First-principles data

PBEsol run on InGaO3 [R3c] (remark: without LO-TO splitting) finished: maximum zone-center phonon frequency (no LO-TO splitting) = 632 cm^-1
GFN1-xTB (tight binding) run on Nb₃WS₄Se₄, two-dimensional (2D) nanosheet, +1% uniaxial strain in its plane, at right angles to a shortest lattice vector finished: density of states within about 0.2 eV of the Fermi energy = 0.848 states/eV per atom, strain energy per atom = 0.584 meV per atom, uniaxial stress (tension positive) = 0.525 N/m
r2SCAN run on TiCrC₂ [R3̄m], +1.5% biaxial strain in the (0001) plane finished: density of states within about 0.2 eV of the Fermi energy = 0.494 states/eV per atom, ⟨v_F⟩ = 2.922 10⁵ m/s
MACE-MPA-0 (machine-learned potential) run on ordered PbHf₀.₅Zr₀.₅O₃ [P4/mmm], at 16 GPa finished: lowest ω_opt(Γ) (< 0 if imaginary) = -119.3 cm^-1
PBE run on ordered Ga₀.₅Al₀.₅N [P3m1], +1.5% biaxial strain in the (11-20) plane finished: unit-cell parameter a = 3.201 Å, cell length c = 5.220 Å, ρ = 4.524 g/cm3, nearest-neighbor distance averaged over all atoms = 1.936 Å, shortest N nearest-neighbour distance = 1.927 Å, maximum first-shell bond length around nitrogen = 2.006 Å
GW (G0W0@PBEsol) run on ordered Zr₀.₅Ti₀.₅O₂ [I4̄m2], +1% biaxial strain in the (001) plane finished: calculated minimum direct band gap = 4.248 eV [experiment: unstrained Zr0.5Ti0.5O2 (alloy, Pbcn): band gap = 3.65 eV (diffuse reflectance at room temperature)]
PBE run on NiCu2 [I4/mmm] finished: ⟨v_F⟩ = 4.984 10⁵ m/s
LDA run on YAlO₃ [R3̄c], -1% biaxial strain in the (0001) plane finished: mean atomic volume = 9.6 Å3/atom [experiment: unstrained YAlO3 (P63/mmc): volume = 12.34 Å³/atom (diffraction)]
GFN1-xTB (tight binding) run on ordered Ge₀.₇₅Si₀.₂₅ [C2/m], -3% biaxial strain in the (001) plane, other dimensions held finished: calculated bandgap energy = 0.00 eV
LDA run on Mn3SnAs [R-3m] (remark: not the ground state) finished: magnetic moment = 0.00 Bohr magnetons per atom
CHGNet 0.3.0 (machine-learned potential) run on K₂Se₃ [Cmc2₁], -1% biaxial strain in the (010) plane (remark: doubtful: it relaxed to a cell whose proportions differ from the given one's by over 8%) finished: mean atomic volume = 33.2 Å3/atom [experiment: unstrained K2Se3 (Cmc21): volume = 30.89 Å³/atom (diffraction)]
PBE run on NaCl-type YSb finished: ρ = 5.859 g/cm3, nearest-neighbor distance averaged over all atoms = 3.102 Å, unit-cell parameter a = 6.204 Å, Sb-site bond length averaged over the 6 nearest neighbours = 3.102 Å [experiment: density = 5.97 g/cm³ (cubic), a = 6.165 Å (diffraction)]
PBEsol run on Na6GeTe [Pmmm] finished: density of states within about 0.2 eV of the Fermi energy = 0.276 states/eV per atom
PBE+D3(BJ) run on TiSTe [P6̄m2] finished: magnetic moment = 0.04 Bohr magnetons per atom
LDA run on AgCu₂Al₃ [Fmm2] finished: density of states within about 0.2 eV of the Fermi energy = 0.305 states/eV per atom
LDA run on MoBr₆ [Im3̄m] finished: average electron effective mass = 1.01 m0
MACE-MPA-0+D3(BJ) (machine-learned potential) run on LuTaO₄ [P4̄m2] finished: mean atomic volume = 10.9 Å3/atom [experiment: LuTaO4 (P2/c): volume = 11.92 Å³/atom (diffraction)]
PBEsol run on Li2TaNbO6 [R3], +2.25% biaxial strain in the (11-20) plane finished: mean atomic volume = 10.8 Å3/atom
LDA run on ordered TiMo₀.₅W₁.₅Al₅ [P4mm] finished: mean atomic volume = 14.8 Å3/atom
PET-OMat-S (machine-learned potential) run on NaYbTe₂ [R3̄m] finished: mean atomic volume = 31.3 Å3/atom
r2SCAN run on Li₂Cu₄FeO₄ [P4₂/nmc] finished: magnetic moment = 0.36 Bohr magnetons per atom
PBE run on KFeSe₂ [C2/c], -3% biaxial strain in the (001) plane (remark: not the ground state) finished: unit-cell parameter a = 7.117 Å, b-axis length = 11.34 Å, cell length c = 5.671 Å, ρ = 3.967 g/cm3, nearest-neighbor distance averaged over all atoms = 2.597 Å, shortest K nearest-neighbour distance = 3.403 Å
r2SCAN run on B₂NP [R3m], +2% biaxial strain in the (0001) plane finished: strain energy per atom = 11.08 meV per atom, average in-plane stress (tensile positive) = 9.968 GPa
SevenNet-0 (machine-learned potential) run on CoNiCu [P3m1] (remark: without LO-TO splitting) finished: maximum zone-center phonon frequency (no LO-TO splitting) = 225 cm^-1
PBE run on SnGeSiO₆ [P2] finished: ΔH_f = -1.81 eV per atom
HSE06@PBE run on calcite-type SrCO₃ [R3̄c], +3% uniaxial strain along [1-100] finished: calculated bandgap energy = 6.57 eV
LDA+SOC run on C15 HfV₂ finished: density of states within about 0.2 eV of the Fermi energy = 1.848 states/eV per atom
PBE0 run on Ba2ZrTiO6 [P4/mmm] finished: calculated minimum direct band gap = 4.634 eV
PBEsol run on AgNaCl₂ [R3̄m] finished: calculated minimum direct band gap = 2.480 eV
PET-OMAD-S (machine-learned potential) run on RuCuAl₄ [P4/mmm], +0.75% biaxial strain in the (110) plane finished: mean atomic volume = 16.4 Å3/atom
GFN1-xTB (tight binding) run on ordered Ge₀.₅Si₂Sn₀.₅C₂ [Imm2], +1% biaxial strain in the (001) plane finished: mean atomic volume = 13.4 Å3/atom
PBE run on Ru₃Rh [P6̄m2], -1.5% biaxial strain in the (0001) plane finished: lowest ω_opt(Γ) (< 0 if imaginary) = 122.1 cm^-1